Calculated properties

Compound  Symmetry  Case  measured  Theory  Result
NaCaSbCl6  P312, #149  -  -  MACE-MPA-0+D3(BJ) (machine-learned potential)  formation energy -1.81 eV per atom
AgCuNiSn  Pmmm  on the lattice of AgCuPdSn  -  rVV10  density of states within about 0.2 eV of the Fermi level 0.567 states/eV per atom; mean Fermi velocity 5.880 10⁵ m/s; largest spin moment on one atom 0.000 μB
Na2SrMnP2O8  P-3m1, #164  -  -  r2SCAN  calculated band gap 3.40 eV
Cu2SrSe2  P-3m1, #164  -  -  HSE06  formation energy -1.05 eV per atom
Cu2CdSiTe4  Ama2, #40  [100], [010] shear strain component = +6.75%  -  PBEsol+D3(BJ)  mean electron effective mass 0.08 electron masses
CuBeSe2  I-42d, #122  under uniaxial strain of -0.5% in the [110] direction  -  WC  density of states within about 0.2 eV of the Fermi level 0.673 states/eV per atom
CsYHgSe3  Cmcm  +1.5% uniaxial strain along [010], other dimensions held  unstrained CsYHgSe3 (Cmcm): band gap 2.54 eV (single crystal, (001) face, single-crystal optical absorption)  evGW0@r2SCAN  calculated band gap 2.69 eV
In2Al4As3P3  P3m1, #156  -  -  HSE06  calculated band gap 1.48 eV